DFT results

Crystal	Symmetry	Case	lab value	Method	Remark	Result
tetragonal Ba$_{2}$V$_{2}$AgO$_{6}$	I4/mmm, No. 139	-	-	PBE+U	-	largest local spin magnetic moment μ$_{spin}$ 2.020 μB
tetragonal WGeSi	I4mm, No. 107	+3% biaxial strain in (001), no Poisson relaxation	-	DFT-PBE	-	density of states N(E) averaged over approximately E$_{F}$ ± 0.2 eV 0.165 states/eV per atom; mean magnitude of the group velocity on the Fermi surface 4.378 10⁵ m/s; E$_{strain}$ 36.78 meV per atom; mean in-plane stress σ$_{∥}$ (positive = tensile) 12.56 GPa
orthorhombic Al$_{3}$PAs$_{2}$	Imm2, No. 44	uniaxial strain ∥ [100]: -1%	-	DFT-PBE	-	static k value 11.1
hexagonal ordered W$_{0.5}$Mo$_{0.5}$STe	P$\bar{6}$m2, No. 187	-	-	PET-OMAD-S+D3(BJ) (machine-learned potential)	-	lowest zone-centre optic mode frequency (negative when imaginary) 37.40 cm⁻¹
ZnCdCu2F8	Cmme	-	-	DFT (r2SCAN)	doubtful: it includes the strain energy of another functional's geometry	enthalpy of formation -2.14 eV atom⁻¹
hexagonal InScO$_{3}$	P6$_{3}$/mmc, No. 194	-	-	rev-vdW-DF2	doubtful	m$_{h}$* (harmonic average over directions) 0.697 mₑ
rhombohedral ZrTa	R$\bar{3}$m, No. 166	-	-	DFT-PBEsol	-	volume per atom 19.9 A^3/atom
monoclinic ordered Si$_{0.5}$Ge$_{0.5}$	P2$_{1}$/m, No. 11	+2% biaxial strain in (001), no Poisson relaxation	-	DFT-PBEsol	-	lowest zone-centre optic mode frequency (negative when imaginary) 81.59 cm⁻¹
TiCrI6	R3	-	-	DFT-PBEsol	-	calculated bandgap 0.00 eV
orthorhombic HfSiO$_{4}$	Cmmm, No. 65	-	HfSiO4 (amorphous): band gap = 6.0 eV	HSE03	-	calculated bandgap 3.27 eV
Ru	-	P = 6 GPa	Ru (P63/mmc) at ambient pressure: volume = 13.57 Å³/atom (diffraction)	DFT-PBE	-	volume per atom 13.5 A^3/atom
orthorhombic ordered Sn$_{0.5}$Si$_{1.5}$GeC	Pmm2, No. 25	+3% (001) biaxial strain	-	DFT (r2SCAN)	-	density of states N(E) averaged over approximately E$_{F}$ ± 0.2 eV 0.218 states/eV per atom; E$_{strain}$ 16.64 meV per atom; mean in-plane stress σ$_{∥}$ (positive = tensile) 5.131 GPa
orthorhombic TiMoSi$_{2}$	Pmc2$_{1}$, No. 26	-	-	RPBE	doubtful: it includes the strain energy of another functional's geometry	enthalpy of formation -0.47 eV atom⁻¹
orthorhombic HfSnO$_{4}$	Cmmm, No. 65	-0.5% (001) biaxial strain	-	DFT (r2SCAN)	-	calculated bandgap 3.07 eV
hexagonal BN	P6$_{3}$/mmc, No. 194	+2% biaxial strain in (0001), no Poisson relaxation	unstrained BN (hexagonal, P63/mmc): band gap = 6.4 eV (approximate)	PBE0@PBE	-	calculated bandgap 5.41 eV
Mg2STe	P3m1	-2% biaxial strain in the (11-20) plane	-	PBE0@PBE	-	calculated bandgap 3.01 eV
trigonal LaAl$_{3}$O$_{6}$	P3m1, No. 156	-	-	MACE-MPA-0 (machine-learned potential)	-	volume per atom 12.1 A^3/atom
orthorhombic NaCuH$_{2}$O$_{2}$	Pccm, No. 49	-	-	DFT-PBE	-	mass density 3.401 g/cm3; mean nearest-neighbour (NN) spacing 1.419 Å; lattice parameter a 3.229 Å; b lattice parameter 5.818 Å; length of lattice vector c 6.266 Å; mean first-shell distance at the O site 0.986 Å
PtAg5	P-3m1	-	-	DFT-PBEsol	-	calculated bandgap 0.00 eV
TaNi6Ge3Si3	P-6m2	-	-	PET-OMat-S (machine-learned potential)	-	enthalpy of formation -0.32 eV atom⁻¹
hexagonal ordered NiAs$_{0.5}$Sb$_{0.5}$	P$\bar{6}$m2, No. 187	uniaxial strain ∥ [11$\bar{2}$0]: +3%	-	DFT-PBE	-	density of states N(E) averaged over approximately E$_{F}$ ± 0.2 eV 0.553 states/eV per atom; mean magnitude of the group velocity on the Fermi surface 5.669 10⁵ m/s; E$_{strain}$ 5.091 meV per atom; σ$_{uniaxial}$ (tensile > 0) 3.192 GPa
hexagonal TaCu	P$\bar{6}$m2, No. 187	-	-	DFT-PBE	-	lowest zone-centre optic mode frequency (negative when imaginary) 107.6 cm⁻¹
rhombohedral ZrSi$_{6}$C$_{5}$Ge$_{2}$	R3m, No. 160	-	-	PET-OMAD-S (machine-learned potential)	without LO-TO splitting	top zone-centre optical mode 873 cm⁻¹
trigonal HgPbSSe	P3m1, No. 156	-	-	HSE06@PBE	-	calculated bandgap 0.97 eV